Within r2SCAN, AgCu3 [C2/m, no. 12] (-1.2% biaxial strain parallel to (001)) is found to have an atomic volume of 12.9 Å³ per atom. In2PbMnCl6 [R-3, no. 148] was studied in PBEsol, where its atomic volume equals 27.9 Å³ per atom. YLuBi [P4/nmm] was studied in r2SCAN, where its atomic volume equals 28.6 Å³ per atom. Within r2SCAN, Ta2CrCu [P4/mmm, no. 123] is found to have an atomic volume of 14.8 Å³ per atom. MgSO [Imm2, no. 44] was studied in MS1, where its atomic volume equals 14.7 Å³ per atom. TaRhCo2 [P4/mmm, no. 123] was studied in r2SCAN, where its atomic volume equals 12.7 Å³ per atom. Within PBEsol, Hf5CoZn4 [P4/mmm, no. 123] is found to have an atomic volume of 16.8 Å³ per atom. benzene I (C6H6) (+0.75% biaxial strain parallel to (010)) was studied in r2SCAN+rVV10, where its atomic volume equals 9.3 Å³ per atom. When unstrained C6H6 (Pbca) is measured, the volume is 10.30 Å³/atom (150 K, diffraction).